NbMoS3Se (space group P3m1) by LDA (VWN) -> near-Fermi-level density of states (DOS, window half-width ≈ 0.2 eV) 0.512 states/eV per atom
V3AgCu (space group I4mm) by LDA -> formation energy from the elements 0.09 eV atom⁻¹
MoTaO4 (space group P-42_1m) by CHGNet 0.3.0 (machine-learned potential) (remark: doubtful: it relaxed to a cell whose proportions differ from the given one's by over 8%; without LO-TO splitting) -> ω_max(Γ) 723 1/cm
In2Ga2As3Sb (space group P3m1), [1-100] axis strained uniaxially by -0.8% by r²SCAN -> lowest q = 0 optical phonon frequency ν_opt (minus sign if imaginary) 30.44 1/cm
Rh2SbAsSe2 (space group P2_1) by SevenNet-l3i5+D3(BJ) (machine-learned potential) -> atomic volume 18.6 Å3/atom
Ca2CoNiIn4 (space group Amm2) by optB88-vdW (remark: doubtful: it includes the strain energy of another functional's geometry) -> formation energy from the elements -0.32 eV atom⁻¹
Hf4BN (space group Cmmm) by HISS+SOC -> near-Fermi-level density of states (DOS, window half-width ≈ 0.2 eV) 0.407 states/eV per atom
Ca2La2Ir (space group P4/mmm) by optB88-vdW -> formation energy from the elements -0.35 eV atom⁻¹
TiNbC2 (space group Pmm2) by LDA -> calculated band gap E_g 0.00 eV
Ge2Bi2Se5 (space group R3m) by LDA -> atomic volume 24.9 Å3/atom
Sc2InGaN4 (space group Cmmm) by PBEsol on HSE06 bands + SOC -> electron mobility (directional average, 300 K) 1401 cm²/Vs, electron mobility μ_n (avg. in strained plane, T = 300 K) 1318 cm²/Vs, mobility of electrons along the normal to the strained plane at T = 300 K 1567 cm²/Vs
VCr3Se3S3 (space group P1) by HISS (remark: not the ground state) -> atomic volume 19.1 Å3/atom
Cr2S3 (space group R-3c) by LC-ωPBE -> calculated band gap E_g 6.08 eV [expt.: Cr2S3 (phase not stated): band gap = 0.9 eV (n-type)]
PdAg (space group Pmmn) by PBEsol -> theoretical density 11.45 g/cm3, ⟨d_NN⟩ 2.756 angstrom, length of lattice vector a 2.806 angstrom, b-axis length 4.604 angstrom, cell length c 4.814 angstrom, ⟨d_NN⟩ (Pd site, 12-fold coordination) 2.799 angstrom
ScLiZnAl (space group F-43m) by rSCAN -> near-Fermi-level density of states (DOS, window half-width ≈ 0.2 eV) 0.353 states/eV per atom, Fermi-surface average of v_F 6.191 10⁵ m/s
Pt7Mg (space group Fm-3m) by MS2 (remark: doubtful: it includes the strain energy of another functional's geometry) -> formation energy from the elements -0.31 eV atom⁻¹ [expt.: formation enthalpy = -211.2 kJ/mol (powder, 298 K, solution calorimetry in liquid tin)]